C6H14O5 (space group C2, #5), at 6 GPa / HSE06+D3(BJ) (remark: without LO-TO splitting) / highest Γ-point phonon frequency 3382 cm^-1
CaPb3 (space group Pm-3m, #221), ε_biax = -2% in the (001) plane / PET-OMat-S (machine-learned potential) (remark: without LO-TO splitting) / highest Γ-point phonon frequency 147 cm^-1
CsNaOsO4 (space group I-4, #82) / MACE-MPA-0 (machine-learned potential) (remark: without LO-TO splitting) / highest Γ-point phonon frequency 857 cm^-1
1T-platinum diselenide, ε_biax = +1.5% in the (0001) plane / r2SCAN+D3(BJ) (remark: without LO-TO splitting) / highest Γ-point phonon frequency 224 cm^-1
Pt4In3Sn (space group I4/mmm, #139) / DFT-r2SCAN (remark: without LO-TO splitting) / highest Γ-point phonon frequency 173 cm^-1
Au8Zn2Mg (space group C2/m, #12) / DFT-r2SCAN (remark: without LO-TO splitting) / highest Γ-point phonon frequency 246 cm^-1
tetrafluoromethane (space group C2/c, #15) / PET-OMAD-S+D3(BJ) (machine-learned potential) (remark: without LO-TO splitting) / highest Γ-point phonon frequency 1248 cm^-1
Ba2NbMoO6 (space group Fm-3m, #225) / DFT-r2SCAN (remark: not the ground state; doubtful; without LO-TO splitting) / highest Γ-point phonon frequency 691 cm^-1
KInC2O6 (space group R-3, #148) / MACE-MPA-0+D3(BJ) (machine-learned potential) (remark: without LO-TO splitting) / highest Γ-point phonon frequency 1363 cm^-1
Ti2Mn2Pt2AlGe (space group P-4m2) / PET-OMat-S (machine-learned potential) (remark: without LO-TO splitting) / highest Γ-point phonon frequency 364 cm^-1
In4SnSe8 (space group R3m, #160) / PET-OMAD-S (machine-learned potential) (remark: without LO-TO splitting) / highest Γ-point phonon frequency 214 cm^-1
Ga3Al2P2Sb3 (space group I-4m2) / DFT-PBEsol (remark: without LO-TO splitting) / highest Γ-point phonon frequency 384 cm^-1
Sn3In2Se6 (space group P-31m, #162) / MACE-MPA-0 (machine-learned potential) (remark: without LO-TO splitting) / highest Γ-point phonon frequency 151 cm^-1
Cd3SbBr3 (space group Pm) / DFT-PBEsol (remark: without LO-TO splitting) / highest Γ-point phonon frequency 204 cm^-1
Ru2CoNiSi4 (space group Cmmm, #65) / DFT-PBEsol (remark: without LO-TO splitting) / highest Γ-point phonon frequency 366 cm^-1
Eu2CuH6 (space group P-3m1, #164) / MACE-MPA-0 (machine-learned potential) (remark: without LO-TO splitting) / highest Γ-point phonon frequency 1173 cm^-1
Tm3PbSi (space group Pm-3m, #221) / PET-OMat-S (machine-learned potential) (remark: without LO-TO splitting) / highest Γ-point phonon frequency 380 cm^-1
Hf2TiNiSi4 (space group Pmm2, #25) / PET-OMat-S (machine-learned potential) (remark: without LO-TO splitting) / highest Γ-point phonon frequency 387 cm^-1
AgAl2Te4 (space group P-42m) / DFT-PBEsol (remark: without LO-TO splitting) / highest Γ-point phonon frequency 346 cm^-1
nickeline (nickel arsenide) (space group P63/mmc, #194), ε_biax = +2.25% in the (0001) plane / CHGNet 0.3.0 (machine-learned potential) (remark: without LO-TO splitting) / highest Γ-point phonon frequency 213 cm^-1
YZrTaO6 (space group P-31c) / DFT-PBEsol (remark: without LO-TO splitting) / highest Γ-point phonon frequency 735 cm^-1
ScSeF (space group C2/m, #12) / SevenNet-0+D3(BJ) (machine-learned potential) (remark: without LO-TO splitting) / highest Γ-point phonon frequency 300 cm^-1
MgY2S3 (space group P-3m1, #164) / PET-OMat-S (machine-learned potential) (remark: without LO-TO splitting) / highest Γ-point phonon frequency 335 cm^-1
ordered Sn0.2Ge0.8Se (space group C2/m, #12) / SevenNet-l3i5 (machine-learned potential) (remark: without LO-TO splitting) / highest Γ-point phonon frequency 160 cm^-1
anatase-type ZrO2 (space group I41/amd) / DFT-PBEsol (remark: without LO-TO splitting) / highest Γ-point phonon frequency 618 cm^-1 [lab value: ZrO2 (monoclinic, P21/c): highest zone-centre phonon 753 cm⁻¹ (powder, Raman spectroscopy)]
HfZr2Ni4Ge4 (space group Immm, #71) / PET-OMat-S (machine-learned potential) (remark: without LO-TO splitting) / highest Γ-point phonon frequency 282 cm^-1
InGaAlSb3 (space group Cm, #8), +3% [001] uniaxial strain, lateral dimensions fixed / SevenNet-0 (machine-learned potential) (remark: without LO-TO splitting) / highest Γ-point phonon frequency 273 cm^-1
In2MnZnF6 (space group Fm-3m, #225) / MACE-MPA-0 (machine-learned potential) (remark: without LO-TO splitting) / highest Γ-point phonon frequency 422 cm^-1
BaLi2SiS3Se (space group P1, #1) / MACE-MPA-0 (machine-learned potential) (remark: without LO-TO splitting) / highest Γ-point phonon frequency 475 cm^-1
L10 FeNi (space group P4/mmm) / DFT-r2SCAN (remark: without LO-TO splitting) / highest Γ-point phonon frequency 305 cm^-1
TiMo5Ir2 (space group P-4m2, #115) / MACE-MPA-0 (machine-learned potential) (remark: without LO-TO splitting) / highest Γ-point phonon frequency 226 cm^-1
SbAlBr6 (space group C2/m, #12) / PET-OMat-S+D3(BJ) (machine-learned potential) (remark: without LO-TO splitting) / highest Γ-point phonon frequency 445 cm^-1